## monoclinic tin monoxide (SnO) in P21/c
HSE06 results
calculated VBM–CBM gap: 2.10 eV
experimental value: SnO (P4/nmm): band gap = 0.7 eV

## monoclinic GeBrCl in Pc
HSE06 results
calculated VBM–CBM gap: 3.02 eV

## SrLuCuTe3 in Cmcm
DD-r²SCANH with spin-orbit coupling results
calculated VBM–CBM gap: 1.27 eV

## monoclinic LaMoBO6 in P21
HSE06 results
calculated VBM–CBM gap: 5.27 eV

## RhOF in Pmn21
DD-r²SCANH with spin-orbit coupling results
calculated VBM–CBM gap: 1.44 eV

## monoclinic Cs3SiS3 in C2/m
r²SCAN+rVV10 results
calculated VBM–CBM gap: 2.82 eV

## monoclinic erbium disilicate (Er2Si2O7) in C2/m
r2SCAN results
remark: 4f levels left out
calculated VBM–CBM gap: 5.45 eV

## elpasolite cesium sodium lanthanum chloride
HSE06 results
calculated VBM–CBM gap: 6.52 eV

## rhombohedral Bi2SI in R-3m
r²SCAN+rVV10 results
calculated VBM–CBM gap: 0.00 eV

## rhombohedral Li2VSbO6 in R3
HSE06 results
calculated VBM–CBM gap: 3.16 eV

## GdOsH6 in R3m
r2SCAN results
calculated VBM–CBM gap: 0.92 eV

## skutterudite cobalt triantimonide
r2SCAN results
calculated VBM–CBM gap: 0.43 eV
experimental value: band gap = 0.23 eV (skutterudite)

## CsLa2CuSe4 in Cmcm
HSE06 results
calculated VBM–CBM gap: 1.82 eV

## CdSb2O6 in P-31m
HSE06 results
calculated VBM–CBM gap: 3.56 eV
experimental value: optical gap = 3.48 eV (at an unstated temperature, from a diffuse-reflectance Tauc plot, on a powder)

## Be3TaBO7 in R3m
r2SCAN results
calculated VBM–CBM gap: 4.14 eV

## orthorhombic Rb2AgNbS4 in Fddd
r²SCAN+rVV10 results
calculated VBM–CBM gap: 2.47 eV